| Compound | Space group | System | experiment | Method | Total magnetic moment per atom [μ_B/atom] |
|---|---|---|---|---|---|
| CoGe | R-3m | - | - | r2SCAN meta-GGA | 0.46 |
| Ta2MoCo9 intermetallic | P-3m1, no. 164 | (0001) facet, 6.2 Å film | - | r²SCAN+rVV10 | 0.74 |
| Ni2MnGa | I4/mmm | (100) surface, 7.5 Å film | - | WC | 1.06 |
| WFePt2 intermetallic | P4/mmm, no. 123 | (110) facet, 7.7 Å film | - | WC | 0.81 |
| MnAu2Ag | I-4m2 | (100) surface, 4.0 Å film | - | DFT (PBEsol) | 1.13 |
| UAsS | I4/mmm | - | UAsS (P4/nmm): saturation moment per atom = 0.39 μB (4.2 K, spontaneous moment from easy-axis magnetisation) | DFT (PBEsol) | 0.70 |
| barium iron lead oxide Ba3Fe2PbO9 | P-3m1, no. 164 | - | - | DFT (PBEsol) | 0.51 |
| Pt5Ni intermetallic | Cmmm, no. 65 | (010) facet, 5.8 Å film | - | HSE06 hybrid DFT | 0.38 |